DFT results

K2MnCl4Br2 [I4/mmm], (101) surface, 22.6 Å film by DFT-HSE06 => theoretical band gap 1.55 eV
TiW2NbO8 (100) [Cmm2], 10.1 Å thick film by DFT-PBEsol => specific surface energy 1.18 J m⁻²
ordered GaTe0.5Se0.25S0.25, 2D slab by DFT-HSE06 => E_vac − E_CBM 3.70 eV
V2Pd [Fd-3m], neutral hydrogen interstitial defect, 24-site supercell, μ_V at the V-rich limit by LAK (remark: doubtful: it includes the strain energy of another functional's geometry) => energy of formation 0.41 eV
BiAs3Se6 (010) [P21/m], 7.7 Å thick film by DFT-r2SCAN => ionization potential 5.44 eV
Cd2Zn4S5Se [Cm], neutral selenium antisite on the sulfur site (site 4 of 5), vs. pure elements, 36 atoms/cell by DFT-PBEsol => energy of formation 0.23 eV
Sr2Au2Bi [P4/mbm] by DFT-r2SCAN => D(E) averaged from about 0.4 eV below to about 0.4 eV above EF 0.495 states/eV per atom
NaBa3Ta2O9 [P-3m1], neutral sodium antisite on the barium site (site 1 of 2), vs. pure elements, 30 atoms/cell by PBEsol+SOC => energy of formation 5.19 eV
4H-tin disulfide [P63mc], substitutional lutetium impurity at the tin site, 1 out of 8 by r2SCAN+D3(BJ) => substitutional energy -2.60 eV
Ti2AlO5 [Cmcm] by SevenNet-0 (machine-learned potential) => softest optical mode frequency at q = 0 (negative if unstable) 118.1 1/cm
Mg3ZnCd2S3Se3 [Cm] by DFT-HSE06 => mixing energy relative to MgZnSSe and MgCdSSe in the Cm structure -2.604 meV atom⁻¹
silver aluminate [I-42d] by DFT-r2SCAN => volume 12.7 A^3/atom [measured: AgAlO2 (P63/mmc): volume 11.09 Å³/atom (diffraction)]
ordered In0.875Al0.125 [Fm-3m], substitutional thallium impurity at the indium site (next to 12 In), 1 out of 28 by DFT-r2SCAN (remark: doubtful) => D(E) averaged from about 0.4 eV below to about 0.4 eV above EF 0.551 states/eV per atom
TaWMo2S8 [Pm], neutral tungsten antisite on the molybdenum site (site 2 of 2), supercell size: 24 atoms by rVV10 => D(E) averaged from about 0.4 eV below to about 0.4 eV above EF 0.257 states/eV per atom
AgCu3 (001) [Imma], 22.1 Å thick film by EAM (force field) => specific surface energy 0.96 J m⁻²
Ca2Rh3P [R-3m], neutral Ca vacancy, 24-atom cell by DFT-PBEsol => D(E) averaged from about 0.4 eV below to about 0.4 eV above EF 0.557 states/eV per atom
Ti6CuAl2 [P-62m] by PET-MAD-S 1.6 (machine-learned potential) => compression modulus 113 GPa
YScCu2Ga2 (11-20) [P-3m1], 8.5 Å thick film by HSE12 (remark: doubtful: it includes the strain energy of another functional's geometry) => specific surface energy 1.63 J m⁻²
ordered Sr0.5Ca0.5I2 [P2/m], 2D slab, thickness 1 layer by HSE06+D3 => energy of cleavage 0.11 J m⁻²
TlCrVI6 [P312], (11-20) surface, 7.1 Å film by DFT-PBEsol => magnetization M 0.67 μ_B/atom
Sr2IrZn [R3m], neutral Sr interstitial, 28-atom cell, from the pure elements by DFT-r2SCAN => energy of formation 1.85 eV
Fe2Pt2Pd5 [C2/m], (100) surface, 8.2 Å film by DFT-PBEsol => D(E) averaged from about 0.2 eV below to about 0.2 eV above EF 1.067 states/eV per atom, spin polarization near the Fermi level -35.24 %, maximum site-projected spin moment 3.266 μB
ordered InGaSe2.5Te0.5 [Cm], 2D slab, thickness of 2 layers by r2SCAN+D4 => energy of cleavage 0.27 J m⁻²
ScIr2In [P4/mmm], substitutional gold impurity at the iridium site, 1 out of 16 by DFT-HSE06 => substitutional energy 0.92 eV
orthorhombic perovskite yttrium scandate, substitutional strontium impurity at the scandium site, 1 out of 8 by DFT-r2SCAN => lattice parameter a 5.750 Å, b 8.090 Å, c 5.491 Å, average bond length at the dopant site (6 nearest neighbors) 2.383 Å, change in cell volume per atom 4.259 %
YSn2 [Fddd] by DFT-PBEsol => volume 27.6 A^3/atom
Pd5BiSe2 [I4/mmm], 2D slab, thickness 1 layer by DFT (LDA) => theoretical band gap 0.00 eV
ScCo2Zn [Cmcm] by MACE-MPA-0 (machine-learned potential) => E_f -0.19 eV atom⁻¹
ordered In0.25Ga0.75As0.375P0.125Sb0.5 [Fmm2] by DFT-PBEsol => E_f -0.17 eV atom⁻¹
YRhPdZn [F-43m], (110) surface, 11.4 Å film by DFT (LDA) => vacuum work function 3.52 eV
In7GaAs8 [I-4m2] by sX-LDA => theoretical E_gap (HOMO-LUMO) 0.060 eV
MgSnO3 [R3c], (11-20) surface, 5.3 Å film by TASK => E_vac − E_CBM 3.61 eV